{"compound": "α-Mg3Bi2", "method": "r2SCAN+rVV10", "shear modulus [GPa]": 18, "Young's modulus [GPa]": 48, "measured": "shear modulus 13.4 GPa (resonant ultrasound spectroscopy), Young's modulus 36 GPa (by resonant ultrasound spectroscopy)"}
{"compound": "Mg2SiO4", "space_group": "Pmma", "method": "r2SCAN", "density [g/cm³]": 3.37, "energy above competing phases [meV/atom]": 77, "cohesive energy [eV/atom]": 5.78, "measured": "Mg2SiO4 (Pnma): density 3.222 g/cm³ (300 K)"}
{"compound": "La2Cu2O5", "space_group": "P4/mmm", "method": "r2SCAN", "calculated least direct gap [eV]": 0.43}
{"compound": "MnFeCo4Ge2", "space_group": "P4/mmm", "method": "r2SCAN", "energy of formation [eV/atom]": -0.26}